Calculated properties

## delafossite silver indium oxide (01-12) surface
r²SCAN+rVV10 results
ionization energy: 5.53 eV

## Ba<sub>11</sub>Te<sub>9</sub>Cl<sub>4</sub> in R-3m, no. 166
HSE06 results
computed least direct gap: 2.96 eV

## Si–Si(O) dimer capped with H on the left and NH<sub>2</sub> on the right at a strain of −0.5%
VASP (PBE, half hole) results
Si 2p shift of the left atom: 0.20 eV
Si 2p shift of the right atom: 1.03 eV

## Os3Pt/Ru(0001), 300 °C, 100 Pa
Our DFT code (PBE) results
remark: counted from water less hydrogen
energy of adsorbed O: -0.21 eV

## HfRhPd<sub>2</sub> in P4/mmm, no. 123
r2SCAN results
net moment: 0.00 μB/atom

## 3R-tantalum(IV) selenide in R3m, no. 160
r²SCAN+rVV10 results
density: 8.39 g/cm³
states at Fermi level: 0.47 per eV per atom
experimental value: density = 8.6 g/cm³ (3R)

## ScNi5 in P6/mmm
r2SCAN results
density: 7.50 g/cm³
energy above competing phases: 13 meV/atom
cohesive energy: 4.81 eV/atom
states at Fermi level: 0.71 per eV per atom

## AlGaPAs on Ga<sub>2</sub>PAs (ε = +0%) with cation-first stacking
PBEsol results
size of the barrier's strain: 0.211 %

## rock-salt lead monotelluride
r2SCAN results
energy of formation: -0.50 eV/atom
experimental value: formation enthalpy = -68.6 kJ/mol (cubic, 298 K)

## BaRuO3 on BO2-ended BaZrO3 at −2% strain, with Sr in its skin
Our DFT code (LDA) results
dead layer: 0.0957 Å of SiO₂
electron barrier: 1.69 eV

## BAs with 25% BP, doped with 10^17.44 cm⁻³ Si, grown at 900 °C with anion share 0
HSE (25% exact exchange, 33% in cubic BN) results
acceptor level: 0.0573 eV

## orthorhombic indium(II) sulfide in Pnnm, no. 58, H in an interstitial position
the study of a defect (r²SCAN+rVV10, against HSE06's band edges) results
defect's formation energy in mid-gap, under the growth that favours it: 1.32 eV

## −1%-strained Ga<sub>3</sub>InAs<sub>4</sub>
PBEsol results
energy above the binaries: 17.3 meV per atom

## UTiO5 in C2/c
HSE06 results
computed least direct gap: 3.55 eV

## BaAl<sub>2</sub>Ge<sub>2</sub> in I4/mmm, no. 139
r2SCAN results
density: 4.70 g/cm³
energy above competing phases: 11 meV/atom
cohesive energy: 3.88 eV/atom
states at Fermi level: 0.19 per eV per atom

## SrTe3O8 in P42/m
r2SCAN results
density: 6.21 g/cm³
energy above competing phases: -26 meV/atom
cohesive energy: 4.15 eV/atom

## BaScSn in I4/mmm, no. 139
r2SCAN results
net moment: 0.00 μB/atom

## LaAgSi in P-62m, (11-21) surface
PET-MAD (on structures that it relaxed, not DFT) results
barrier to splitting gaseous NH3 by a learned potential, which relaxed the structures: 0.00 eV
barrier to splitting adsorbed NH3 by a learned potential, which relaxed the structures: 0.58 eV

## Zr Σ7(21-30) GB + 2Cu
Our DFT code (PBE) results
boundary energy: -0.263 J/m²
segregation energy: -1.11 eV per solute
boundary expansion: 0.558 Å

## GdBrCl2 in Cm
r²SCAN+rVV10 results
exfoliation energy: 8.9 meV/Å²

## CsBaPt<sub>2</sub> in Pmmn, no. 59
PBE results
energy of formation: -0.45 eV/atom

## La<sub>3</sub>SnS in Pm-3m, no. 221
r²SCAN+rVV10 results
energy of formation: -1.18 eV/atom

## GeO2, doped with 10^18 cm⁻³ Ga, grown at 1300 °C with anion share 1 and 10^0 bar of hydrogen, annealed at 1300 °C
Our DFT code (r²SCAN) results
remark: hydrogen from H2 or its compound with the anion, whichever gives it the lower chemical potential
Fermi level at 300 K: 0.118 eV
acceptor level: 0.112 eV
log10 of the solubility per cm³: 20.78
supersaturation: -1.75 eV

## SrSn in Cmcm, no. 63
r2SCAN results
net moment: 0.00 μB/atom

## NaVTeO<sub>6</sub> in P3, no. 143
r²SCAN+U results
computed band gap: 2.11 eV

## Ba2CaB6O12 in R-3, (10-11) surface
r²SCAN+rVV10 results
surface energy: 0.68 J/m2

## Cs<sub>3</sub>As<sub>5</sub>O<sub>9</sub> in P31m, no. 157, Ge substitutional on As
the study of a defect (r²SCAN, against HSE06's band edges) results
defect's formation energy in mid-gap, under the growth that favours it: 0.79 eV

## CuSb<sub>2</sub>Se<sub>4</sub> (0001) surface in P3m1, no. 156
PBE results
surface energy: 0.01 J/m2

## SmPtGe (201) surface in Pnma, no. 62
r2SCAN results
surface energy: 1.28 J/m2

## solid solution of 30 mol% WS<sub>2</sub> in MoS<sub>2</sub>, Nb-doped at a level of 10^20.7 cm⁻³, grown under hydrogen (10^−4 bar, 1100 °C, anion share 0.75) and thermally annealed at 675 °C
HSE06 defect energies with mass action results
remark: hydrogen from H2 or its compound with the anion, whichever gives it the lower chemical potential; in holes, at the solubility limit
log10 of the doping limit per cm³: 20.62

## CdZnSe<sub>2</sub> in P-4m2, no. 115
r²SCAN+rVV10 results
computed least direct gap: 1.27 eV
experimental value: CdZnSe2 (alloy, F-43m): band gap = 2.1 eV (experimental value quoted from Adachi's 2009 compilation)

## TbCuSb2 in P4/nmm, (102) surface
learned potential, on a structure that it relaxed and DFT didn't results
adsorption energy of H by a learned potential, on a structure that it relaxed and DFT didn't: -0.22 eV
adsorption energy of CH3 by a learned potential, on a structure that it relaxed and DFT didn't: 0.42 eV
adsorption energy of H less that of CH3 by a learned potential, on a structure that it relaxed and DFT didn't: -0.64 eV